{"compound": "MnP-type nickel germanide (001)", "system": "film thickness 5.8 Å", "method": "PBEsol", "work function [eV]": 4.3}
{"compound": "TiNbO4", "space_group": "Cmmm", "system": "(100) surface, 13.2 Å film", "method": "LDA", "work function [eV]": 5.1}
{"compound": "Si2CGe (11-20)", "space_group": "P3m1, No. 156", "system": "film thickness 8.6 Å", "method": "PBE", "work function [eV]": 4.5}
{"compound": "Au3CuSn4 (100)", "space_group": "C2/m, No. 12", "system": "film thickness 10.8 Å", "method": "PBEsol+D3(BJ)", "work function [eV]": 4.2}
{"compound": "L21 Co2FeAl (110)", "system": "film thickness 6.0 Å", "method": "PBE", "work function [eV]": 4.5}
{"compound": "α-MnS", "space_group": "Fm-3m", "system": "(001) surface, 10.2 Å film", "method": "PBE", "remark": "not the ground state", "work function [eV]": 4.2}
{"compound": "C54 titanium disilicide (001)", "system": "film thickness 10.6 Å", "method": "PBEsol", "work function [eV]": 3.8, "experimental value": "TiSi2 (Fddd): work function 4.53 eV (photoemission in ultrahigh vacuum)"}
{"compound": "NiCu2 (100)", "space_group": "Immm, No. 71", "system": "film thickness 6.2 Å", "method": "PBEsol", "work function [eV]": 4.6}
{"compound": "rhombohedral antimony (0001)", "space_group": "R-3m, No. 166", "system": "film thickness 18.4 Å", "method": "PBEsol+SOC", "remark": "doubtful: the k-mesh, or the interpolation on it, may be too coarse", "work function [eV]": 4.3, "experimental value": "Sb (R-3m): work function 4.7 eV"}
{"compound": "Ru2PAs (010)", "space_group": "Pmc21, No. 26", "system": "film thickness 13.0 Å", "method": "vdW-DF-cx", "work function [eV]": 4.0}
{"compound": "MgSiTe3", "space_group": "R3m, No. 160", "system": "free-standing 2D crystal, number of layers: 3", "method": "r²SCAN", "remark": "doubtful", "work function [eV]": 4.9}
{"compound": "NbV (010)", "space_group": "Cmmm, No. 65", "system": "film thickness 9.3 Å", "method": "PBEsol", "work function [eV]": 4.1}